We ran WC on rhombohedral AuClINa (R3m) and found that its average volume per atom is 34.8 Å^3/atom.
When monoclinic Sr2SnS3 (strontium tin sulfide) (C2/c) is calculated with r2SCAN meta-GGA, the ΔHf is -1.79 eV per atom.
We ran DFT-LDA on orthorhombic PbCdSn2Se4 (lead cadmium tin selenide) (Pmmm) (+1.12% shear strain between [100] and [010]) and found that its ΔE vs. the undeformed cell is 0.141 meV atom⁻¹ and its shear component of the stress tensor is 0.166 GPa.
When monoclinic K2Te5 (potassium telluride) (C2/m) is calculated with r2SCAN meta-GGA, the calculated density is 4.473 g/cm³, the mean NN distance is 3.068 Å, the unit cell dimension a is 11.23 Å, the cell parameter along the b axis is 9.070 Å, the unit-cell parameter c is 5.817 Å and the interaxial angle β in the conventional cell is 116.2 degrees.
We ran PET-OMAD-S (machine-learned potential) on ScAuZnAl (F-43m) and found that its longitudinal wave velocity of the polycrystalline aggregate is 4.108 km s⁻¹, its polycrystalline shear wave velocity is 1.834 km s⁻¹ and its elastic Debye temperature θD is 241.8 K.
We ran TM on tetragonal intermetallic TiV4Mo3 (P4/mmm) and found that its N(E) within ~0.2 eV of EF is 1.312 states/eV per atom.
When tetragonal intermetallic BaAlGaSn2 (I-4m2) is calculated with SCAN+rVV10 (remark: doubtful: it includes the strain energy of another functional's geometry), the ΔHf is -0.40 eV per atom.
When monoclinic CdO5SiSn (C2/c) is calculated with MACE-MPA-0 (machine-learned potential), the arithmetic mean of the Voigt and Reuss shear moduli is 44.99 GPa, the isotropic Young's modulus in the Voigt–Reuss–Hill (VRH) scheme is 116.8 GPa, the isotropic Poisson ratio (VRH) is 0.298, the longitudinal wave velocity of the polycrystalline aggregate is 5.321 km s⁻¹, the polycrystalline shear wave velocity is 2.852 km s⁻¹ and the elastic Debye temperature θD is 406.1 K.
We ran r2SCAN meta-GGA on tetragonal intermetallic BaRhNiGa2 (I-4m2) and found that its average volume per atom is 20.7 Å^3/atom.
We ran DFT (PBEsol) on rhombohedral Be2CdZn2S5 (beryllium cadmium zinc sulfide) (R3m) (+3% biaxial strain in the (11-20) plane) (remark: without LO-TO splitting) and found that its highest-frequency Γ mode without LO–TO splitting is 594 cm⁻¹.
When tetragonal intermetallic MgYSn2 (P4/mmm) (+1.5% shear strain between [001] and [110]) is calculated with HISS, the lowest zone-center optical phonon frequency (negative if imaginary) is 85.90 cm⁻¹.
When orthorhombic Pb2ZnSnS4 (lead zinc tin sulfide) (Pmm2) is calculated with DFT (PBEsol), the lowest zone-center optical phonon frequency (negative if imaginary) is -131.5 cm⁻¹.
We ran HSE03 on Zn4AsPN6 (Cm) (+1% biaxial strain in the (010) plane) and found that its calculated band gap is 3.13 eV.
We ran DFT (PBEsol) on monoclinic Ag2SnPbBr6 (silver tin lead bromide) (Cm) and found that its calculated density is 4.854 g/cm³, its mean NN distance is 2.737 Å, its unit cell dimension a is 11.79 Å, its cell parameter along the b axis is 8.746 Å, its unit-cell parameter c is 7.710 Å and its interaxial angle β in the conventional cell is 118.6 degrees.
When GaVO4 (F-43m) is calculated with r2SCAN meta-GGA (remark: without LO-TO splitting), the highest-frequency Γ mode without LO–TO splitting is 1043 cm⁻¹.
When tetragonal Hf2V2N3 (hafnium vanadium nitride) (I4/mmm) is calculated with optPBE-vdW (remark: doubtful: it includes the strain energy of another functional's geometry), the ΔHf is -1.36 eV per atom.
When rhombohedral CN3Ti3V (R3m) is calculated with HSEsol, the N(E) within ~0.2 eV of EF is 0.297 states/eV per atom.
When trigonal ordered In0.25Ga0.75P0.5Sb0.5 (P3m1) (+3% biaxial strain in the (0001) plane) is calculated with DFT (PBEsol), the N(E) within ~0.2 eV of EF is 0.056 states/eV per atom, the ΔE vs. the undeformed cell is 18.30 meV atom⁻¹ and the average in-plane stress (σxx + σyy)/2 (tensile > 0) is 3.619 GPa.
When cubic intermetallic VRuFe4 (F-43m) (on the lattice of TaRuFe4) is calculated with MACE-MPA-0 (machine-learned potential) (remark: without LO-TO splitting), the highest-frequency Γ mode without LO–TO splitting is 247 cm⁻¹.
We ran HSE06 hybrid DFT on BeZn3O4 (I-42m) (at 7.5 GPa) (remark: without LO-TO splitting) and found that its highest-frequency Γ mode without LO–TO splitting is 720 cm⁻¹.
When anatase TiO2 (I41/amd) is calculated with r2SCAN meta-GGA, the direction-averaged lattice contribution to the thermal conductivity at 300 K is 12.23 W/(m K), the lattice thermal conductivity perpendicular to the c axis at 300 K is 14.08 W/(m K) and the lattice thermal conductivity (κxx + κyy + κzz)/3 at 300 K with one isotope per element is 12.28 W/(m K). In the lab, TiO2 (I41/amd) shows a thermal conductivity of 13.9 W/(m K) (film, 345 nm, in the basal plane, 295 K, beam-offset time-domain thermoreflectance). In the lab, TiO2 (anatase, I41/amd) shows a thermal conductivity of 5.7 W/(m K) (300 nm polycrystalline sputtered film, through-thickness, electrical conductivity below 3 S/m, pulsed light heating thermoreflectance).
We ran r2SCAN meta-GGA on monoclinic Na2BiInS4 (sodium bismuth indium sulfide) (P2/m) and found that its hole eff. mass (directional harmonic avg.) is 0.871 m₀.
When xenotime-type LuO4P (at 4 GPa) is calculated with DD-RSH-CAM+SOC, the calculated band gap is 10.39 eV. As measured, LuO4P (I41/amd) at ambient pressure has an optical gap of 8.6 eV (host exciton creation energy).
When tetragonal ordered Ga0.5Al0.5N (P-4m2) (at 5 GPa) is calculated with DFT (PBEsol), the lowest zone-center optical phonon frequency (negative if imaginary) is 161.4 cm⁻¹, the direction-averaged lattice contribution to the thermal conductivity at 300 K is 118.6 W/(m K), the lattice thermal conductivity perpendicular to the c axis at 300 K is 137.7 W/(m K), the κL along the c axis at 300 K is 80.42 W/(m K) and the lattice thermal conductivity (κxx + κyy + κzz)/3 at 300 K with one isotope per element is 127.9 W/(m K).
When tetragonal BeZn3Te4 (beryllium zinc telluride) (I-42m) is calculated with r2SCAN meta-GGA, the average volume per atom is 27.0 Å^3/atom.
We ran r2SCAN meta-GGA on hexagonal La3RhAl3Ge2 (lanthanum rhodium aluminum germanide) (P-62m) and found that its N(E) within ~0.2 eV of EF is 0.335 states/eV per atom.
We ran WC on SrAl2B2O7 (R32) (remark: doubtful: it includes the strain energy of another functional's geometry) and found that its ΔHf is -2.86 eV per atom.
When orthorhombic BiF6NO2 (Cmmm) (at 6 GPa) is calculated with r2SCAN+D3(BJ), the lowest zone-center optical phonon frequency (negative if imaginary) is -68.65 cm⁻¹.
When rutile HfO2 (+1% biaxial strain in the (001) plane) is calculated with r2SCAN meta-GGA (remark: without LO-TO splitting), the highest-frequency Γ mode without LO–TO splitting is 795 cm⁻¹. In experiments on unstrained HfO2 (monoclinic, P21/c), the highest zone-centre phonon is 774 cm⁻¹ (highest Raman-active mode, Raman spectroscopy).
When rhombohedral AlGa3N3P (R3m) (+2% biaxial strain in the (0001) plane, other dimensions held) is calculated with HSE06 hybrid DFT, the calculated Eg (direct) is 0.967 eV.
We ran BEEF-vdW on trigonal intermetallic Ti3Zn2Ga (P-3m1) and found that its ΔHf is -0.25 eV per atom.
We ran r2SCAN meta-GGA on tetragonal intermetallic HfZr2Ru3 (P4/mmm) and found that its e-ph resistivity at 300 K (I ∥ ab) is 6.245 μΩ·cm, its ρc (phonon-limited, 300 K) is 6.905 μΩ·cm, its EPC constant λ is 0.146 and its mean free path of electrons at 300 K is 37.81 nm.